Calculated properties

PBEsol+DMFT run on Mo₃NbS₇Se (Cm) finished: calculated bandgap = 0.00 eV
r2SCAN+D3(BJ) run on Mo₃TiSe₆Te₂ (Imm2), (010)-plane biaxial strain: +0.75% finished: calculated bandgap = 0.00 eV
rSCAN run on InAsF6 (R-3) finished: calculated bandgap = 4.22 eV
GGA-PBEsol run on Cr₅Ge₃C (P6₃/mcm), -2.4% strain applied along the [0001] axis finished: calculated bandgap = 0.00 eV
r²SCAN run on TiAlMo₁₂ intermetallic (P2/m), under 12 GPa finished: calculated bandgap = 0.00 eV
GW (G0W0 from r2SCAN) run on cadmium mercury telluride Cd₃HgTe₄ (Fmm2), -0.75% strain applied along the [110] axis finished: calculated bandgap = 1.12 eV; vs measured: Cd0.75Hg0.25Te (alloy, F-43m): optical gap 1.03 eV (film, electrodeposited, annealed at 300 C, optical absorption)
rVV10 run on C₄H₄I₂HgN₂ (C2/c) finished: calculated bandgap = 1.40 eV
r²SCAN run on Hf4InGa (Cmmm), +2.4% uniaxial strain along [010], other dimensions held finished: calculated bandgap = 0.00 eV
HSE06 run on lead tin sulfide PbSn₄S₅ (C2/m), in the unit cell of PbSn₄Se₅ finished: calculated bandgap = 0.39 eV
r2SCAN-L run on Nb₂NiAl₃ intermetallic (P6₃/mmc) finished: calculated bandgap = 0.00 eV
DD-RSH-CAM run on yttrium silver telluride YAgTe₂ (C2/m) finished: calculated bandgap = 1.67 eV
HSE06 run on delafossite silver aluminum oxide (R-3m), -1.5% strain applied along the [11-20] axis finished: calculated bandgap = 2.86 eV; vs measured: unstrained AgAlO2 (3-layer polytype, R-3m): band gap 3.2 eV (powder, diffuse reflectance)
DSH run on Na2TlSbO4 (I-42m) finished: calculated bandgap = 4.83 eV
HSE06 run on Ni₉ZnSn₂ intermetallic (P4/mmm) finished: calculated bandgap = 0.00 eV
r2SCAN+D3(BJ) run on C₄H₆O₂S₂ (P-1), under 3 GPa finished: calculated bandgap = 2.57 eV
PBEsol+DMFT run on Sc₅CoGa₄ intermetallic (P4/mmm), (001)-plane biaxial strain: -1% finished: calculated bandgap = 0.00 eV
GW (G0W0 from PBE) run on cinnabar-type mercuric selenide (P3₂21), under 0.5 GPa finished: calculated bandgap = 1.29 eV; vs measured: HgSe (F-43m) at ambient pressure: band gap 0.0 eV (zero-gap material)
PBEsol+D3 run on C₂₁H₁₂OS₂ (P2/c) finished: calculated bandgap = 0.83 eV
HSE06 run on CoPt2Ni9 (P-3m1), +1% biaxial strain in the (0001) plane finished: calculated bandgap = 0.00 eV
GGA-PBEsol run on iron nickel sulfide FeNi₂S₄ (C2/m) finished: calculated bandgap = 0.00 eV
AM05 run on calcium bismuth oxide CaBi₂O₄ (Fd-3m) finished: calculated bandgap = 1.73 eV
r2SCANh run on TiHfS₃Se (Cm) finished: calculated bandgap = 0.97 eV
PBE0 run on Cd₄SSeTe₂ (I-42m) finished: calculated bandgap = 2.03 eV
vdW-DF3-opt2 run on Sc₂TiCu intermetallic (P4/mmm), -1% strain applied along the [001] axis finished: calculated bandgap = 0.00 eV